At the PW91 level, Li3Ag (space group Fm-3m, no. 225) shows a bulk modulus B of 26 GPa. At the PBEsol level, MgPb (space group R-3m, no. 166) shows a bulk modulus B of 41 GPa. At the PBEsol level, SnSi7 (space group P-4m2, no. 115) shows a bulk modulus B of 84 GPa. At the PBE+D3(BJ) level, PdRu3 (space group Pm-3m, no. 221) shows a bulk modulus B of 296 GPa. At the PBEsol level, ZnGeN2 (space group R3m, no. 160) shows a bulk modulus B of 163 GPa. According to r²SCAN+rVV10, PbSi7 (space group I-42m, no. 121) has a bulk modulus B of 85 GPa. At the MACE-MPA-0 (machine-learned potential) level, NbMoN2 (space group P-6m2, no. 187) shows a bulk modulus B of 339 GPa. According to LDA, In2TeSe (space group R3m, no. 160) has a bulk modulus B of 28 GPa. According to MACE-MPA-0 (machine-learned potential), Al4PAs3 (space group Pmm2, no. 25) has a bulk modulus B of 88 GPa. According to SevenNet-l3i5 (machine-learned potential), cubic SnTe has a bulk modulus B of 39 GPa. When SnTe (Fm-3m) is measured, the bulk modulus is 43.5 GPa (cubic, 300 K). According to bond-order (force field), wurtzite GaAs (space group P63mc, no. 186) has a bulk modulus B of 75 GPa. In experiments on GaAs (cubic, F-43m), the bulk modulus is 75 GPa. According to SevenNet-l3i5 (machine-learned potential), PtSn (space group Pm-3m) has a bulk modulus B of 116 GPa. According to PET-OMAD-S (machine-learned potential), BAl2AsSb2 (space group P3m1) has a bulk modulus B of 66 GPa. At the vdW-DF2 level, Cu3Au-type PtCu3 shows a bulk modulus B of 118 GPa. At the PET-OMat-S (machine-learned potential) level, WVSi (space group I4mm, no. 107) shows a bulk modulus B of 216 GPa. According to SevenNet-l3i5 (machine-learned potential), Sr2TaSnO6 (space group C2/m) has a bulk modulus B of 116 GPa. According to SevenNet-0 (machine-learned potential), FeAsI (space group Pmn21, no. 31) has a bulk modulus B of 117 GPa. At the PBEsol level, gray Se (remark: doubtful: it relaxed to a cell whose proportions differ from the given one's by over 8%) shows a bulk modulus B of 30 GPa. As measured, it has a bulk modulus of 14.9 GPa (single crystal, high-pressure single-crystal X-ray diffraction). At the PET-MAD-S 1.6 (machine-learned potential) level, NbMo3C2N2 (space group P3m1) shows a bulk modulus B of 265 GPa. According to PBE, WO3 (space group Pm-3m) has a bulk modulus B of 232 GPa. As measured, WO3 (P21/c) has a bulk modulus of 27 GPa. At the PBE+D3(BJ) level, GaS (space group P63/mmc, no. 194) shows a bulk modulus B of 71 GPa. At the MACE-MPA-0 (machine-learned potential) level, Al2PAs (space group F-43m, no. 216) shows a bulk modulus B of 91 GPa. At the GFN1-xTB (tight binding) level, 2H-WSe2 shows a bulk modulus B of 55 GPa. Experiment gives it a bulk modulus of 72 GPa. At the PBE level, K2TaBiO6 (space group P4/mmm, no. 123) shows a bulk modulus B of 113 GPa.